Calculated properties

| Compound | Symmetry | Case | Method | Remark | Result | experiment |
|---|---|---|---|---|---|---|
| BaAu2 | P6/mmm | - | PBEsol | - | volume 27.2 A^3/atom | volume = 27.44 Å³/atom (diffraction) |
| Y2IrPd3 | R-3m | pressure: 12 GPa | HSE06 | - | calculated E_gap 0.00 eV | - |
| GeSiO4 | C2221 | (010) biaxial strain, ε_∥ = +1.5%, ε_⊥ = 0 | HSE06@PBE | - | calculated minimum direct band gap 6.308 eV | - |
| CuIn2Bi | R3m | - | r²SCAN+D4 | - | electronic density of states near the Fermi level (within about 0.2 eV) 0.426 states/eV per atom; average band velocity magnitude at E_F 9.119 10⁵ m/s | - |
| C2F6Zn | P21/c | pressure: 2 GPa | r²SCAN+D3(BJ) | doubtful | electron effective mass m* 2.02 m_0 | - |
| Al5GaN5As | P1 | biaxially strained by -2.4% in the (001) plane | HSE06 | - | calculated E_gap 2.00 eV | - |
| Y4SnAsS2 | P2/m | - | r2SCAN | - | K_0 75 GPa | - |
| In5AlP5As | P3m1 | - | GW (G0W0 from r²SCAN) | - | calculated minimum direct band gap 1.223 eV | - |
| rhombohedral lanthanum iron oxide | R-3c | under uniaxial strain of +2% in the [11-20] direction, other dimensions fixed | LDA | doubtful: the cells may differ in a second way, such as a distortion that only some of them made, so their differences needn't come from the stated change | magnetization M 0.80 μ_B/atom | unstrained LaFeO3 (orthorhombic perovskite, Pnma): saturation moment per atom = 0.0088 μB (single crystal, in a saturating field, weak ferromagnetic moment of canted antiferromagnet) |
| SrPdFeBi2 | F222 | - | PBEsol | - | volume 24.9 A^3/atom | - |
| high-temperature hexagonal barium aluminum oxide | - | biaxially strained by +1.2% in the (0001) plane | HSE06 | - | calculated minimum direct band gap 5.654 eV; strain energy 2.213 meV/atom; mean biaxial stress (tension positive) 2.230 GPa | BaAl2O4 (P63): optical gap = 6.5 eV (roughly, at 10 K, by ultraviolet excitation spectroscopy, on a powder) |
| hcp argon | - | - | HSE06+BSE | - | lowest direct exciton binding energy 2.458 eV; lowest bright exciton energy 7.733 eV; BSE refractive index at 589 nm 1.381 | Ar (solid, Fm-3m): exciton binding energy = 2.1 eV (Frenkel exciton, gap minus lowest exciton energy), refractive index = 1.29 (at 488 nm, 60 K) |
| YRuPt | Imma | - | r2SCAN | - | density 11.74 g cm⁻³; average nearest-neighbor distance 2.765 Å; lattice parameter along the a axis 5.102 Å; b lattice parameter 5.409 Å; cell length c 7.891 Å; mean distance between the platinum site and the 6 closest atoms 2.708 Å | - |
| WMoIrCu | Pmm2 | - | r2SCAN | - | electronic density of states near the Fermi level (within about 0.2 eV) 0.637 states/eV per atom; average band velocity magnitude at E_F 4.292 10⁵ m/s | - |
| NiAs-type scandium monotelluride | P63/mmc | - | HSE06 | doubtful | average band velocity magnitude at E_F 5.130 10⁵ m/s | - |
| WMoS3Se | - | isolated sheet, uniaxially strained in-plane by +2%, normal to a shortest lattice vector, remaining dimensions unchanged | mTASK | doubtful | valence band maximum below the vacuum level 5.85 eV | - |
| HfZrVTe6 | R3 | - | HSE06+D3(BJ) | - | calculated E_gap 0.00 eV | - |
| Mg2SeS | P-4m2 | under uniaxial strain of -3% in the [100] direction, other dimensions fixed | GLLB-SC | - | calculated E_gap 5.28 eV | - |
| C6H8In2O4 | P-1 | - | HSE06+D3(BJ) | - | calculated E_gap 4.12 eV | - |
| Sc2S2Se | R3m | - | vdW-DF | - | direction-averaged hole mass m_h (harmonic mean) 0.991 m_0 | - |
| NbWIr6 | P-6m2 | - | LDA | doubtful: it includes the strain energy of another functional's geometry | formation energy from the elements -0.49 eV/atom | - |
| CaO6Br2 | C2/c | - | PBEsol | - | wavenumber of the lowest-lying optical phonon at the Brillouin zone centre (negative if imaginary) 42.45 cm⁻¹; average electronic part of the relative permittivity 3.450; orientationally averaged refractive index in the long-wavelength limit 1.857 | - |
| PbMgS2 | P3m1 | in the PbCdS2 lattice | PBEsol | - | calculated E_gap 1.14 eV | - |
| cobaltic chloride (CoCl3) | P-31m | - | rev-vdW-DF2 | - | lowest photon energy hν with α ≥ 10 μm⁻¹ 1.358 eV; reflectance at 589 nm 19.36 %; optical constant n at 589 nm 2.361; optical extinction coefficient at a wavelength of 589 nm 0.644; optical constant n at 193 nm 0.723; optical extinction coefficient at a wavelength of 193 nm 0.110 | - |
| Li3AcBi2 | P-3m1 | - | HSE06 | - | calculated E_gap 0.55 eV | - |
| Ti4Ru6Bi2SbAs | Cm | biaxially strained by -1% in the (001) plane | PET-MAD-S 1.6 (machine-learned potential) | - | strain energy 3.182 meV/atom; mean biaxial stress (tension positive) -3.033 GPa | - |
| Cs2NaMnH6 | P-3m1 | - | PBEsol | - | polycrystalline shear modulus in the Voigt-Reuss-Hill approximation 7.33 GPa; E_Hill 18.23 GPa; stiffness matrix element C11 25.57 GPa; stiffness matrix element C12 9.35 GPa; stiffness matrix element C13 -1.12 GPa; stiffness matrix element C33 41.60 GPa | - |
| Sn3WTe2S2Se4 | Pm | - | rev-vdW-DF2 | - | volume 26.0 A^3/atom | - |
| Sc6WO12 | R-3 | - | PET-OMat-S+D3(BJ) (machine-learned potential) | - | volume 11.5 A^3/atom | volume = 11.64 Å³/atom (diffraction) |
| Sc3BiO | Pm-3m | - | r2SCAN | - | volume 18.1 A^3/atom | - |
| Hf2Ti2BiSb | I4mm | - | SevenNet-0 (machine-learned potential) | without LO-TO splitting | highest optical phonon frequency at Γ 228 cm⁻¹ | - |
| TaNbCo6 | Pmm2 | - | HSE06 | - | formation energy from the elements -0.08 eV/atom | - |